Simulation summary

formula, symmetry, case, method, result, expt.
CoGeMoSe₆, "P1, No. 1", -, r²SCAN+rVV10, formation enthalpy -0.4 eV atom⁻¹, -
majindeite (Mg₂Mo₃O₈), -, compare: elements, GGA-PBEsol, V_PBEsol 10.90 Å3/atom; formation energy calculated with the PBEsol functional -2.304 eV atom⁻¹, "volume = 10.93 Å³/atom (293 K, diffraction)"
Cd2TeS, I-42d, (110) surface, r²SCAN+rVV10, ionization potential 5.9 eV, -
BaSiBi, P63/mmc, -, r²SCAN, volumetric mass density 6.07 g/cm³; formation energy ΔE_cp relative to the most competing phases 313 meV atom⁻¹; cohesion energy 3.41 eV atom⁻¹; electronic density of states at the Fermi level N(E_F) 0.41 per eV per atom, -